Simulation summary

Ge11Si (No. 8) / HSE / calculated band gap: 0.81 eV
4H-ZnS (P63mc), +1.5% biaxial strain in the (0001) plane / PET-OMat-S+D3(BJ) (machine-learned potential) / V/N: 19.9 Å^3/atom; vs expt.: unstrained ZnS (4-layer polytype, P63mc): volume = 19.81 Å³/atom (diffraction)
Zr2SnPtS8 (No. 12), (100) plane strained biaxially by +2.4% / GGA-PBE / d_max from Sn to its first coordination shell: 2.669 Å / strain perpendicular to the (100) plane: -2.373 %
TiMo (No. 65), external pressure of 8 GPa / rVV10 / N(EF): 1.128 states/eV per atom / Fermi-surface average of vF: 4.618 10⁵ m/s
Hf4SO7 (No. 1), -1% uniaxial strain parallel to [010] / DFT-LDA / strain energy per atom: 0.697 meV per atom / uniaxial stress σ (positive in tension): -1.803 GPa
TaHfC (P3m1) / GGA-PBEsol / density of electronic states g(E) within roughly 0.2 eV on either side of the Fermi level: 0.931 states/eV per atom / Fermi-surface average of vF: 3.030 10⁵ m/s
TiO2 (No. 227) / GGA-PBEsol / average electron effective mass: 0.94 m0; vs expt.: TiO2 (anatase, I41/amd): electron mass = 1 m_e (approximate)
MgSn5O6 (Cm) / GGA-PBE / V/N: 18.7 Å^3/atom
LiZnSb (P63mc), +2.4% uniaxial strain along [010], other dimensions held / HSE06@PBE / calculated band gap: 0.75 eV
chalcopyrite CdSiAs2 (I-42d) / HSE06@PBE / calculated band gap: 1.01 eV; vs expt.: band gap = 1.6 eV
β-Mg3As2 (No. 164) / GGA-PBEsol / ρ: 3.522 g cm⁻³ / average distance from each atom to its closest neighbor: 2.665 Å / a: 4.260 Å / cell length c: 6.682 Å / average distance from the As site to its 7 nearest neighbors: 2.753 Å; vs expt.: a = 4.26, c = 6.738 Å (hexagonal high-temperature modification); Mg3As2 (Mn2O3 type, Ia-3): density = 3.138 g/cm³ (X-ray)
Pb2Si3C2Ge3 (No. 44) / GGA-PBE / density of electronic states g(E) within roughly 0.2 eV on either side of the Fermi level: 0.279 states/eV per atom